Comparing methods with experiment: band gap

Tl3AsS4 (Pnma). Calculations give 0.93 eV with LDA, 1.70 eV with PBE and 2.18 eV with HSE06. Measurements give 1.8 eV.

Pb5ZnGa6S15 (Ama2). Calculations give 2.69 eV with r²SCAN and 3.10 eV with HSE06. In the lab it is 2.32 eV (orthorhombic).

ThNCl (P4/nmm). Calculations give 2.25 eV with PBEsol, 3.62 eV with HSE06 and 2.36 eV with LDA. In the lab it is 3.79 eV (UV-vis diffuse reflectance).

Sr3Cu2Sc2O5S2 (I4/mmm). Calculations give 3.75 eV with PBE0, 2.26 eV with r²SCAN and 1.84 eV with PBEsol. In the lab it is 3.14 eV (undoped), 3.3 eV (polycrystal, 295 K, diffuse reflectance), 3.11 eV (powder, diffuse reflectance) and 3.1 eV.

BaAu2S2 (I41/amd). Calculations give 1.90 eV with r²SCAN, 1.79 eV with r2SCAN+rVV10 and 1.68 eV with PBE. Measurements give 2.49 eV (optical gap, at an unstated temperature).

SrCuSF (P4/nmm). Calculations give 2.04 eV with r²SCAN, 3.61 eV with PBE0 and 2.77 eV with GW (G₀W₀@r2SCAN). In the lab it is 3.1 eV.

HgGa2S4 (I-4). Calculations give 2.78 eV with HSE06+D3, 3.26 eV with DD-RSH-CAM and 2.66 eV with HSEsol. In the lab it is 2.84 eV.

anyuiite (AuPb2). Calculations give 0.00 eV with r²SCAN, 0.00 eV with LDA and 0.00 eV with PBEsol. In the lab it is 0 eV (a metal, no gap).